Simulation summary

formula; space group; case; theory; remark; result; experiment
Dy2S3; Pnma; on the r2SCAN structure; mBJ; 4f levels left out; calculated minimum vertical gap between the valence and conduction bands 1.60 eV; band gap = 1.77 eV (orthorhombic)
RbPb2Br5; I4/mcm, no. 140; -; vdW-DF2; -; calculated minimum vertical gap between the valence and conduction bands 2.94 eV; optical gap = 3.47 eV (polarized optical absorption edge)
In6S7; P21/m, no. 11; -; PBE+D3; -; V/N 23 Å3/atom; volume = 22.86 Å³/atom (diffraction)
kesterite Cu2ZnGeS4; -; -; HSE06; -; calculated minimum vertical gap between the valence and conduction bands 2.00 eV; band gap = 2.25 eV (single crystal, spectroscopic ellipsometry at room temperature)
LaCoGe3; I4mm, no. 107; -; revTPSS; -; ΔH_f -0.7 eV per atom; -
zinc-blende MgS; -; -; PBEsol; -; V/N 23 Å3/atom; MgS (Fm-3m): volume = 17.61 Å³/atom (diffraction)
BaLa2In2S7; Pbam, no. 55; -; revPBE; -; V/N 26 Å3/atom; -
double hexagonal close-packed La; -; -; vdW-DF3-opt2; -; magnetic moment 0.0 μB/atom; -